Calculated properties

| crystal | symmetry | system | functional | remark | result | experiment |
|---|---|---|---|---|---|---|
| FePt | Pm-3m | - | WC | not the ground state | DOS near E_F (about ±0.2 eV) 1.377 states/eV per atom; average Fermi velocity 3.065 10⁵ m/s; spin polarization ratio near the Fermi energy -81.01 %; largest local spin magnetic moment μ_spin 3.009 μB | FePt (P4/mmm): ordered moment = 2.8 μB (for Fe) |
| double perovskite Ba2MnMoO6 | Fm-3m | - | MS2 | - | DOS near E_F (about ±0.2 eV) 0.418 states/eV per atom; spin polarization ratio near the Fermi energy -100 %; largest local spin magnetic moment μ_spin 1.177 μB | ordered moment = 4.04 μB (cubic rock-salt-ordered double perovskite, powder, for Mn, neutron diffraction) |
| hcp Cd | P63/mmc | - | PW91 | - | DOS near E_F (about ±0.2 eV) 0.219 states/eV per atom | - |
| omega-phase Nb | - | - | GGA-PBE | doubtful: the average over energy may be far from the value at the Fermi level itself, and can even change the other way | DOS near E_F (about ±0.2 eV) 0.993 states/eV per atom | - |
| Hf2NiCu | Amm2 | (010) biaxial strain, ε_∥ = +1.6%, ε_⊥ = 0 | GGA-PBE | doubtful: the average over energy may be far from the value at the Fermi level itself, and can even change the other way | DOS near E_F (about ±0.2 eV) 0.994 states/eV per atom | - |
| ordered Pd2Ge0.5Si0.5 | P-6m2 | - | r²SCAN | - | DOS near E_F (about ±0.2 eV) 0.430 states/eV per atom | - |
| Fe2CoPd | P4/mmm | in the Fe2CoNi lattice | GGA-PBEsol | doubtful | DOS near E_F (about ±0.2 eV) 1.122 states/eV per atom; spin polarization ratio near the Fermi energy -7.56 % | - |
| Fe2CoNiB4 | Pm | (001)-plane biaxial strain: +2% | vdW-DF | - | DOS near E_F (about ±0.2 eV) 0.519 states/eV per atom; spin polarization ratio near the Fermi energy -62.46 %; largest local spin magnetic moment μ_spin 0.764 μB | - |
| HfV4N5 | I4/m | - | r²SCAN | - | DOS near E_F (about ±0.2 eV) 0.494 states/eV per atom | - |
| YRu2Si2 | I4/mmm | - | GGA-PBE | - | DOS near E_F (about ±0.2 eV) 0.504 states/eV per atom | - |
| Pb2BiTaO6 | P4/mmm | pressurized to 6 GPa | GGA-PBEsol | - | DOS near E_F (about ±0.2 eV) 0.185 states/eV per atom | - |
| NiAsS3 | C2/m | in the NiPS3 lattice | rev-vdW-DF2 | - | DOS near E_F (about ±0.2 eV) 0.770 states/eV per atom | - |
| rock-salt CdTe | - | - | r²SCAN | - | DOS near E_F (about ±0.2 eV) 0.335 states/eV per atom; average Fermi velocity 5.282 10⁵ m/s | - |
| TiSSe | - | two-dimensional crystal | WC | - | DOS near E_F (about ±0.2 eV) 0.268 states/eV per atom | - |
| NiAs-type MoN | P63/mmc | under +6.75% shear between [11-20] and [0001] | WC | - | DOS near E_F (about ±0.2 eV) 0.482 states/eV per atom; average Fermi velocity 6.580 10⁵ m/s | - |
| VTa3P4 | Pmm2 | in the VMo3P4 lattice | r²SCAN | - | DOS near E_F (about ±0.2 eV) 0.176 states/eV per atom | - |
| Fe3CoB4 | Pm | uniaxially strained by +2% along [001], zero transverse strain | GGA-PBEsol | - | DOS near E_F (about ±0.2 eV) 0.699 states/eV per atom; spin polarization ratio near the Fermi energy -72.02 %; largest local spin magnetic moment μ_spin 1.261 μB; E(ε) − E(0) 3.649 meV per atom; uniaxial tensile stress (negative in compression) 7.641 GPa | - |
| FeCo7 | Pmm2 | - | GGA-PBE | - | DOS near E_F (about ±0.2 eV) 0.972 states/eV per atom; spin polarization ratio near the Fermi energy -66.28 %; largest local spin magnetic moment μ_spin 2.445 μB | - |
| RuCu2Al6 | I4/mmm | pressurized to 1.5 GPa | r²SCAN | - | DOS near E_F (about ±0.2 eV) 0.405 states/eV per atom | - |
| Pt4Ni2Ge3 | Amm2 | - | optB88-vdW | - | DOS near E_F (about ±0.2 eV) 0.295 states/eV per atom | - |
| ordered Ga0.5In0.5As0.5Sb0.5 | C2/m | pressurized to 2 GPa | GGA-PBE | - | DOS near E_F (about ±0.2 eV) 0.370 states/eV per atom | - |
| CoNi3Ge2Si2 | Pm | +1.5% uniaxial deformation along [010] | GGA-PBEsol | - | DOS near E_F (about ±0.2 eV) 0.300 states/eV per atom; E(ε) − E(0) 0.337 meV per atom; uniaxial tensile stress (negative in compression) 0.579 GPa | - |
| NbCu | P-6m2 | - | GGA-PBEsol | - | DOS near E_F (about ±0.2 eV) 0.785 states/eV per atom; average Fermi velocity 5.100 10⁵ m/s | - |
| ordered Zr0.5Ti0.5Si | Pmn21 | -3% uniaxial deformation along [001] | GGA-PBEsol | - | DOS near E_F (about ±0.2 eV) 0.278 states/eV per atom; E(ε) − E(0) 13.49 meV per atom; uniaxial tensile stress (negative in compression) -8.751 GPa | - |